First-principles data

Formula & Space group & Case & Theory & Remark & Result & lab value \\
\hline
As₂S₃ & No. 2 & (001) biaxial strain, ε = +2% & PBE0 & - & calculated VBM–CBM gap 3.55 eV & unstrained As2S3 (amorphous): optical gap 2.27 eV \\
zirconium indium nitride (Zr₃InN) & No. 221 & uniaxial strain ∥ [001]: -1% & HSE03 & - & calculated VBM–CBM gap 0.00 eV & - \\
Sr-Rh-Cu compound Sr₃Rh₇Cu₂ & No. 166 & 2.5 GPa & HSE06 & - & volume 17.4 A^3/atom & - \\
rubidium chloride (RbCl) & No. 225 & lattice parameters set to KCl values & PBEsol & without LO-TO splitting & highest Γ-point phonon frequency 156 1/cm & RbCl (Fm-3m): highest zone-centre phonon 118 cm⁻¹ (film, far-infrared transmission) \\
ordered Mg₀.₅Hg₀.₅S & No. 156 & - & LDA & - & calculated VBM–CBM gap 0.89 eV & - \\
rhombohedral perovskite LaAlO₃ & - & - & HSE06 & - & enthalpy of formation -3.50 eV atom⁻¹ & formation enthalpy -1801.6 kJ/mol (perovskite, 298 K) \\
Ta3VNi2 & Fmm2 & - & PBEsol & - & lowest ω_opt(Γ) (< 0 if imaginary) 90.69 1/cm & - \\
Sc6MnGeN & F-43m & - & PET-OMat-S (machine-learned potential) & - & longitudinal wave velocity of the polycrystalline aggregate 5.785 km s⁻¹; shear sound speed (polycrystalline) 3.161 km s⁻¹; elastic-constant Debye temperature TD 394.6 K & - \\
titanium nickel silicide (TiNi₂Si₆) & No. 71 & - & PBEsol & - & enthalpy of formation -0.36 eV atom⁻¹ & - \\
Si-III & - & - & HSE06 & - & calculated VBM–CBM gap 0.00 eV & band gap 0.03 eV (BC8, direct) \\
Mn-Ni-Ga compound MnNiGa₄ & No. 123 & lattice parameters set to MnNiSi₄ values & PBEsol & - & magnetization M 0.30 μB per atom & - \\
MoSe2 & P-3m1 & - & PBEsol & - & crystal density 7.025 g cm⁻³; average nearest-neighbor distance ⟨dNN⟩ 2.536 Å; a 3.241 Å; lattice parameter c 6.598 Å; mean Mo-site bond distance (CN = 6) 2.536 Å & MoSe2 (2H, P63/mmc): density 6.9 g/cm³ \\